Calculated properties

With r²SCAN, we obtain for Cu2InFeSe4 (I-42m) a volume of 22.9 Å³ per atom.

Calculations on GaAl3BAs5 (Imm2) with r²SCAN yield a volume of 21.0 Å³ per atom.

Calculations on Ga5PSb4 (Imm2) with r²SCAN yield a volume of 26.9 Å³ per atom.

Calculations on In2GaP2Sb (Imm2) with r²SCAN+D3(BJ) yield a volume of 26.2 Å³ per atom.

With MACE-MPA-0 (machine-learned potential), we obtain for CdHg3Se2Te2 (R3m) a volume of 33.8 Å³ per atom.

With rev-vdW-DF2, we obtain for TiCr3Te8 (R-3m) a volume of 26.2 Å³ per atom.

With PET-MAD-S 1.6 (machine-learned potential), we obtain for TaNb5W2 (I4/mmm) a volume of 17.6 Å³ per atom.

With GGA-PBEsol, we obtain for Y2SiS (I4_1/amd) a volume of 22.2 Å³ per atom.

Calculations on Zr2TiSi2 (P4/mbm) with PET-OMAD-S (machine-learned potential) yield a volume of 17.2 Å³ per atom.

Calculations on La2AsTe (R-3m) with PET-OMAD-S (machine-learned potential) yield a volume of 30.8 Å³ per atom.

With r²SCAN, we obtain for Ir4AgRh2 (Amm2) a volume of 14.5 Å³ per atom.

With GGA-PBEsol, we obtain for NaLiWO4 (R3) (remark: doubtful: the cell isn't fully relaxed) a volume of 15.8 Å³ per atom.

With PET-OMat-S (machine-learned potential), we obtain for ZrNbNiSi2 (C2/m) a volume of 15.3 Å³ per atom.

Calculations on CdZn3S4 (R3m) with PET-OMAD-S+D3(BJ) (machine-learned potential) yield a volume of 19.9 Å³ per atom.

With GGA-PBEsol, we obtain for TiV3N2 (Imma) a volume of 10.8 Å³ per atom.

Calculations on Ca3Cu3P2Sb (P-62m) with GGA-PBEsol yield a volume of 18.2 Å³ per atom.

With BEEF-vdW, we obtain for Cd4Zr3ScBi4 (I-42m) a volume of 26.5 Å³ per atom.

Calculations on YV2Al4 (I4/mmm) with GGA-PBEsol yield a volume of 16.5 Å³ per atom.

With GGA-PBEsol, we obtain for Mn2Fe10CoNi (Amm2) (remark: doubtful) a volume of 10.7 Å³ per atom.

With r²SCAN, we obtain for CuCdGaS3 (Cm) a volume of 20.7 Å³ per atom.

With GGA-PBEsol, we obtain for MgAlGaSe2Te2 (C2) a volume of 28.4 Å³ per atom.

With rev-vdW-DF2, we obtain for TaPt2SeS4Te (Cm) a volume of 20.9 Å³ per atom.

Calculations on melilite-type Be2Pr2GeO7 with MS0 (remark: not the ground state) yield a volume of 11.8 Å³ per atom. Experimentally, it has a volume of 11.87 Å³/atom (diffraction).

Calculations on Fe7InN2 (Fm-3m) with HSE06 yield a volume of 11.8 Å³ per atom.